First-principles data

compound & space group & case & functional & calculated energy band gap [eV] & experimental value \\
\hline
KCuVN$_2$ & P$\bar{4}$m2 & - & LAK & 0.00 & - \\
Zn$_2$STe & Cm & - & HSE06@PBE & 1.36 & ZnS0.5Te0.5 (alloy): band gap 2.36 eV \\
hexagonal NiSe & - & +2% biaxial strain in the (11-20) plane, other dimensions held & DFT-PBE & 0.00 & - \\
Ga$_3$AlP$_3$As & Cm & +1.5% biaxial strain in the (010) plane & HSE06@PBE & 2.00 & - \\
rhombohedral KNbO$_3$ & - & - & HSE06@PBE & 4.31 & - \\
Ti4MgZnS8 & F-43m & on the lattice of Sc4MgZnS8 & DFT-PBEsol & 0.00 & - \\
NaNbO$_3$ & Pm$\bar{3}$m & - & DFT (LDA) & 1.67 & optical gap 3.29 eV (cubic, powder, polymerised gel synthesis, UV-visible absorption) \\
scheelite-type ZrGeO$_4$ & - & - & HSE06@PBE & 5.77 & - \\
BaAg$_2$SnS$_4$ & I222 & - & DFT-HSE06 & 1.10 & band gap 1.88 eV (orthorhombic, single crystal) \\
MnCo & Pm-3m & - & DFT-r2SCAN & 0.00 & - \\
YSc$_3$AlN$_5$ & I4mm & - & B3LYP & 1.57 & - \\
CdZnNb$_2$S$_7$ & C2 & - & HSEsol & 1.31 & - \\
SnSe & Cmcm & - & HSE06@PBE & 0.80 & SnSe (orthorhombic Pnma layered): band gap 0.83 eV (295 K, near-infrared absorption spectroscopy) \\
CrSi$_2$ & P6$_4$22 & - & DFT-HSE06 & 1.41 & band gap 0.4 eV (hexagonal C40, quoted from earlier experiments) \\
SnTiS4 & P3m1 & - & PBE+D3(BJ) & 0.37 & - \\
CoNiSnSi & P4mm & -0.5% biaxial strain in the (001) plane & DFT-PBE & 0.00 & - \\